Computed values

SevenNet-0 (machine-learned potential) predicts that BaCu$_4$Se$_3$ (No. 63) (+3% biaxial strain parallel to (100)) has a volume of 21.1 Å³/atom.
SevenNet-0 (machine-learned potential) gives Nb$_4$W$_2$RuCu (No. 166) a volume of 16.5 Å³/atom.
DFT-HSE06 gives Pd5Cd (C2/m) a volume of 15.6 Å³/atom.
SG4 gives kesterite-type CZTS a volume of 19.4 Å³/atom. Experimentally, Cu2ZnSnS4 (I-4) has a volume of 20.02 Å³/atom (293 K, diffraction).
SevenNet-l3i5 (machine-learned potential) gives YLuCu$_4$O$_8$ (No. 82) a volume of 10.9 Å³/atom.
MACE-MPA-0 (machine-learned potential) gives Pb2Cd2BeSe5 (Cm) a volume of 29.5 Å³/atom.
HISS gives BaNiSn$_2$ (No. 63) a volume of 25.7 Å³/atom.
DFT-r2SCAN predicts that hexagonal tungsten trioxide (No. 191) has a volume of 15.1 Å³/atom. Experimentally, it has a volume of 14.99 Å³/atom (diffraction).
DFT-r2SCAN predicts that VAu4 (C2/m) has a volume of 17.0 Å³/atom.
DFT-PBEsol gives SnAu$_2$SbBi$_2$ (No. 8) (at 4 gigapascals) a volume of 25.6 Å³/atom.
MS-B86bl gives Ti$_3$Sn (No. 221) (+2.4% biaxial strain parallel to (110)) a volume of 18.6 Å³/atom.
PET-MAD-S 1.6 (machine-learned potential) gives AgIn (No. 221) a volume of 20.6 Å³/atom.
DFT-HSE06 gives Ca2PtAu (Amm2) a volume of 24.4 Å³/atom.
DFT-PBEsol predicts that Ga$_2$AlN$_3$ (No. 156) has a volume of 11.1 Å³/atom.
DFT-PBEsol gives Ru4NiAl5 (C2/m) (+3% uniaxial strain along [010]) a volume of 13.1 Å³/atom.
r²SCAN+rVV10 gives Ti$_3$TaMn$_4$ (No. 47) a volume of 13.2 Å³/atom.
r²SCAN+D3(BJ) gives HfSn2S2Se4 (P3m1) a volume of 24.9 Å³/atom.
DFT-PBEsol gives Ag$_2$TiN$_2$ (No. 164) a volume of 12.1 Å³/atom.
PET-OMat-S (machine-learned potential) gives chalcopyrite cadmium tin arsenide a volume of 29.6 Å³/atom.
GFN1-xTB (tight binding) gives fcc platinum a volume of 17.3 Å³/atom. Experiment gives it a volume of 15.09 Å³/atom (diffraction).
DFT-r2SCAN gives Sr$_2$Al$_2$O$_5$ (No. 123) a volume of 12.0 Å³/atom.
HSE06+D3 predicts that Kr (krypton) (No. 194) (remark: doubtful: two programs disagree under rev-vdW-DF2) has a volume of 55.6 Å³/atom.
PET-OMAD-S (machine-learned potential) predicts that beta-Zn2V2O7 (C2/m) has a volume of 12.0 Å³/atom. Experimentally, Zn2V2O7 (C2/m) has a volume of 12.71 Å³/atom (diffraction).
rigid-ion Morse (force field) predicts that A-type gadolinium oxide has a volume of 15.1 Å³/atom. In experiments on Gd2O3 (Ia-3), the volume is 15.80 Å³/atom (293 K, diffraction).